DFT results

Task: estimate the HISS result for Ba6Ru2N6O [R-3, #148] (remark: doubtful).
Answer: cell volume per atom 21.2 Å^3/atom

Task: estimate the r2SCAN+D3(BJ) result for Sn2Se3Te [Pmn21].
Answer: cell volume per atom 27.8 Å^3/atom

Task: estimate the GGA-PBEsol result for Sc8CoAu5Cu2 [I4/mmm, #139].
Answer: cell volume per atom 17.8 Å^3/atom

Task: estimate the r²SCAN result for Zr3Nb3Au2 [R32, #155].
Answer: cell volume per atom 19.2 Å^3/atom

Q: What does SevenNet-0 (machine-learned potential) give for Sc2AlSi2 [P4/mbm]?
A: The cell volume per atom is 17.4 Å^3/atom.

Q: What does GGA-PBEsol give for Mn3Co [P6_3/mmc, #194]?
A: The cell volume per atom is 10.1 Å^3/atom.

Task: estimate the r²SCAN result for LiSrP [P6_3/mmc, #194].
Answer: cell volume per atom 22.2 Å^3/atom

Q: What does r²SCAN give for CSn2Pb [Pmn2_1, #31]?
A: The cell volume per atom is 26.4 Å^3/atom.

Task: estimate the GGA-PBEsol result for Sc3MnN [R-3c, #167].
Answer: cell volume per atom 16.4 Å^3/atom

Task: estimate the r²SCAN result for ordered Ba0.5Sr0.5CaZnN2 [Amm2, #38].
Answer: cell volume per atom 18.7 Å^3/atom

Q: What does SevenNet-0 (machine-learned potential) give for YO [R-3m]?
A: The cell volume per atom is 18.5 Å^3/atom.

Task: estimate the HSE06+D3 result for Zr4I8Br3Cl [Cm].
Answer: cell volume per atom 38.7 Å^3/atom

Q: What does HSE06 give for Y2Ni4GaGe3 [P-4m2]?
A: The cell volume per atom is 15.8 Å^3/atom.

Q: What does GGA-PBEsol give for Na5CuAs2 [C2/m]?
A: The cell volume per atom is 22.4 Å^3/atom.

Task: estimate the rVV10 result for W2ReS4Se2 [Cm, #8].
Answer: cell volume per atom 19.4 Å^3/atom

Q: What does GGA-PBEsol give for RaAg2SiSe4 [I222]?
A: The cell volume per atom is 26.2 Å^3/atom.

Task: estimate the PET-MAD-S 1.6 (machine-learned potential) result for SrAuGa2Sn [Imm2, #44].
Answer: cell volume per atom 23.1 Å^3/atom

Task: estimate the N12 result for cotunnite-type CaH2 [Pnma].
Answer: cell volume per atom 11.3 Å^3/atom
Experiment gives it a volume of 12.25 Å³/atom (150 K, diffraction).

Q: What does HSE06 give for Li3Ba3SbBi2 [P-62m]?
A: The cell volume per atom is 33.2 Å^3/atom.

Task: estimate the GGA-PBEsol result for Cd2SeTe [P4/nmm].
Answer: cell volume per atom 24.6 Å^3/atom

Q: What does SevenNet-l3i5 (machine-learned potential) give for Zr4C2SO [C2/m]?
A: The cell volume per atom is 14.3 Å^3/atom.

Q: What does PET-OMat-S (machine-learned potential) give for ordered LiGaSTe0.5Se0.5 [P1, #1]?
A: The cell volume per atom is 23.7 Å^3/atom.

Q: What does r²SCAN give for Ta5NbW6 [Immm, #71]?
A: The cell volume per atom is 16.8 Å^3/atom.

Q: What does SevenNet-0 (machine-learned potential) give for ordered In0.5Ga0.5O [R-3m, #166]?
A: The cell volume per atom is 13.8 Å^3/atom.

Q: What does r²SCAN give for ordered Y2OsNiSi0.5Ge3.5 [Cm, #8]?
A: The cell volume per atom is 18.4 Å^3/atom.

Q: What does GGA-PBEsol give for A15 elemental tantalum?
A: The cell volume per atom is 18.1 Å^3/atom.
In experiments on Ta (P-421m), the volume is 18.41 Å³/atom (diffraction).

Task: estimate the MACE-MPA-0 (machine-learned potential) result for BaZn2SiGeO7 [P21/m].
Answer: cell volume per atom 15.2 Å^3/atom

Task: estimate the HSE06 result for Ga7N3Sb2As2 [P1].
Answer: cell volume per atom 18.2 Å^3/atom

Q: What does HSE06 give for InAl2Sb3 [Cc, #9]?
A: The cell volume per atom is 31.1 Å^3/atom.

Q: What does SevenNet-0 (machine-learned potential) give for Sr3HfFe2O9 [P-3m1, #164]?
A: The cell volume per atom is 12.7 Å^3/atom.

Task: estimate the GGA-PBEsol result for Be2Zr [P6/mmm, #191].
Answer: cell volume per atom 13.3 Å^3/atom

Q: What does PET-OMat-S (machine-learned potential) give for Ca2Mg6Y [P6/mmm]?
A: The cell volume per atom is 27.8 Å^3/atom.